Calculated properties

[PBEsol] rhombohedral InAlO3 [#155], [1-100] axis strained uniaxially by +2.25%: mean lateral strain ε_lat = -0.709 %
[r2SCAN] HfTa2O6 [I4/mmm]: D(E) averaged from about 0.2 eV below to about 0.2 eV above E_F = 0.965 states/eV per atom
[HSE06@PBE] monoclinic ZrSn2S6 [#12], -2.25% (001) biaxial strain, out-of-plane dimension fixed: theoretical VBM–CBM gap = 1.73 eV
[PBE] monoclinic CsLuS2O8 [#12], (100) biaxial strain, ε = +1%: volume per atom = 18.9 Å3/atom
[PBE] tetragonal ferrous chloride [#136], (001) biaxial strain, ε = -1.6% (remark: not the ground state): spin polarization near the Fermi level = -100 %, largest atomic spin magnetic moment = 3.490 μ_B, average in-plane stress (tensile positive) = -0.966 GPa [measured: unstrained FeCl2 (hexagonal, R-3m): ordered moment 4.4 μB (for Fe, neutron diffraction)]
[PBEsol] monoclinic Sc5In2N7 [#12], (010) biaxial strain, ε = -1.6%: a = 13.72 Å, b-axis lattice constant = 3.235 Å, lattice parameter c = 7.664 Å, volumetric mass density = 5.813 g/cm³, mean NN distance = 2.204 Å, shortest bond length from Sc to its first coordination sphere = 2.190 Å
[PBE] hexagonal Na2AuAgZn2 [#187]: volumetric mass density = 6.701 g/cm³, mean NN distance = 2.835 Å, a = 4.691 Å, lattice parameter c = 6.262 Å, average Na-site bond length (14 nearest neighbors) = 3.129 Å
[PBE] monoclinic CuCo2AlO4 [#12]: volume per atom = 10.3 Å3/atom
[HSE06@PBE] trigonal Mg4GeSiO8 [#156], [0001] axis strained uniaxially by -1.6%: theoretical direct gap E_g,dir = 6.017 eV
[PBEsol] orthorhombic Al2AsSb [#25]: aggregate compressional wave velocity V_P = 5.135 km s⁻¹, transverse sound velocity v_t of the polycrystalline aggregate = 2.874 km s⁻¹, Θ_D (elastic) = 322.0 K
[SevenNet-0 (machine-learned potential)] LuPtBi [P42/mmc]: single-crystal elastic constant C44 = 17.44 GPa, isotropic Poisson ratio (VRH) = 0.395, aggregate compressional wave velocity V_P = 3.102 km s⁻¹, transverse sound velocity v_t of the polycrystalline aggregate = 1.294 km s⁻¹, Θ_D (elastic) = 148.7 K [measured: LuPtBi (cubic half-Heusler, F-43m): Debye temperature 190 K (calorimetric, specific heat)]
[PBEsol] hexagonal Zr3Al3C5 [#194], (11-20) biaxial strain, ε = -2.4%: a = 3.287 Å, lattice parameter c = 26.81 Å, volumetric mass density = 5.392 g/cm³, mean NN distance = 2.101 Å, shortest bond length from C to its first coordination sphere = 1.913 Å, distance from C to its farthest first-shell neighbor = 2.351 Å [measured: unstrained Zr3Al3C5 (P63/mmc): a = 3.347, c = 27.642 Å (powder, X-ray diffraction), density 5.02 g/cm³ (ceramic)]
[PBE] omega-titanium, under 2 GPa pressure: theoretical VBM–CBM gap = 0.00 eV [measured: Ti (P63/mmc) at ambient pressure: band gap 0 eV (a metal, no gap)]
[PBE] tetragonal SnSiO4 [#119]: single-crystal elastic constant C13 = 125.5 GPa, single-crystal elastic constant C33 = 261.2 GPa, single-crystal elastic constant C44 = 70.12 GPa, isotropic Poisson ratio (VRH) = 0.317, aggregate compressional wave velocity V_P = 7.044 km s⁻¹, transverse sound velocity v_t of the polycrystalline aggregate = 3.649 km s⁻¹
[PBE] rhombohedral LaCeH6 [#166], (11-20) biaxial strain, ε = +3%: theoretical VBM–CBM gap = 0.00 eV
[revTPSS] tetragonal KScTi2O6 [#123]: hole effective mass m_h* harmonically averaged over directions = 1.399 m_e